First-principles data

r2SCAN0 gives cadmium mercury zinc selenide (CdHgZn3Se5) [Imm2] a calculated band gap of 2.23 eV.
SevenNet-l3i5+D3(BJ) (machine-learned potential) gives Ge3As4 [I-43d] (+0.8% biaxial strain in the (001) plane) a volume of 21.8 Å³/atom.
DFT (PBE) predicts that Al2GaPAs2 [I-4m2] (+2% equibiaxial strain in (001)) (remark: without LO-TO splitting) has a top optical phonon of 391 cm-1.
PET-OMat-S (machine-learned potential) predicts that Fe2CoPd [R3m] has a volume of 12.7 Å³/atom.
Experiment gives KLaTe2 (R-3m) a = 4.66, c = 24.41 Å. DFT (PBE) predicts that KLaTe2 [R-3m] has a lattice constant a of 4.722 Å, a lattice constant c of 24.67 Å, a density of 4.531 g/cm³ and a mean distance to the nearest neighbour of 3.337 Å.
Experimentally, YNbO4 (monoclinic fergusonite, C2/c) has a band gap of 4.55 eV (powder, UV-vis diffuse reflectance). HSE03 predicts that yttrium niobium oxide (YNbO4) [P2_1] has a calculated band gap of 3.84 eV.
r2SCAN+D3(BJ) gives Ge2O3H2 [R-3] (+2.25% shear strain between [11-20] and [1-100]) a calculated band gap of 4.89 eV.
DFT (PBE) gives SnMg4SiO8 [P2/m] a lattice constant a of 5.124 Å, a lattice constant b of 2.973 Å, a lattice constant c of 9.482 Å, a density of 4.280 g/cm³, a mean distance to the nearest neighbour of 1.956 Å and a β of the conventional cell of 92.42 °.
EAM (force field) gives intermetallic CuCo2Ni [R-3m] a volume of 11.2 Å³/atom.
GFN1-xTB (tight binding) predicts that Al4SbP3 [P-43m] has a lowest optical phonon at the zone centre (negative if imaginary) of 74.37 cm⁻¹.
MACE-MPA-0 (machine-learned potential) predicts that intermetallic Mo5Co3Pt2 [P4/mmm] (remark: without LO-TO splitting) has a top optical phonon of 219 cm-1.
optB88-vdW predicts that indium gallium aluminum phosphide (In2GaAl3P6) [P-4m2] has a hole mass (harmonic mean over directions) of 0.269 m_e.